DFT results

Q: What does MACE-MPA-0 (machine-learned potential) give for PdNbTa (space group P4/nmm)?
A: The volume is 17.1 Å³ per atom.

Task: estimate the DFT-HSE06 result for TiMoSi2C4 (space group P3m1) (at 8 GPa).
Answer: density of states within about 0.2 eV of the Fermi level 0.134 states/eV per atom

Q: What does DFT-HSE06 give for Pb₂CGe (space group P6₃mc)?
A: The bulk modulus is 59 GPa.

Q: What does DFT-r2SCAN give for NiMgGe (space group P4/nmm)?
A: The volume is 15.6 Å³ per atom.
When NiMgGe (Pnma) is measured, the volume is 15.25 Å³/atom (293 K, diffraction).

Q: What does DFT-r2SCAN give for Ta5Cu (space group C2/m)?
A: The density is 15.67 g/cm³, the mean distance to the nearest neighbour is 2.782 Å, the lattice constant a is 10.25 Å, the lattice constant b is 3.401 Å, the lattice constant c is 6.190 Å and the β of the conventional cell is 108.0 °.

Task: estimate the BLYP result for AuRhNb₆ (space group Pm-3).
Answer: density of states within about 0.2 eV of the Fermi level 1.091 states/eV per atom

Q: What does BEEF-vdW give for AuN₂Te (space group P-1)?
A: The mean electron mass is 0.83 electron masses.

Task: estimate the DFT-HSE06 result for PtMo₂Ti₃ (space group P4/mmm).
Answer: density of states within about 0.2 eV of the Fermi level 0.814 states/eV per atom, elastic constant C11 269.5 GPa, elastic constant C12 176.4 GPa, elastic constant C13 145.8 GPa, elastic constant C33 312.2 GPa and elastic constant C44 -9.09 GPa

Task: estimate the DFT-PBEsol result for NbHfCo₄Si₄ (space group Cmmm) (on the lattice of Co4HfZrSi4).
Answer: electron-phonon coupling constant λ 0.236 and electrons' mean free path at 300 K 7.766 nm

Task: estimate the DFT-PBEsol result for Zr₃MgN (space group Pm-3m).
Answer: density of states within about 0.2 eV of the Fermi level 0.473 states/eV per atom, shear modulus (Hill average) 74.86 GPa, Young's modulus (Hill average) 189.7 GPa, elastic constant C11 241.3 GPa, elastic constant C12 83.08 GPa and elastic constant C44 72.16 GPa

Task: estimate the DFT-r2SCAN result for SnZrBa₂O₆ (space group Fm-3m) (at 2 GPa).
Answer: lattice constant a 8.304 Å, density 6.735 g/cm³, mean distance to the nearest neighbour 2.241 Å, shortest distance from O to its first shell of neighbours 2.065 Å, longest distance from O to its first shell of neighbours 2.087 Å and change in volume -1.187 %

Task: estimate the mBJ result for Sr₂Se₃ (space group I4₁md) (at 3 GPa).
Answer: calculated band gap 0.91 eV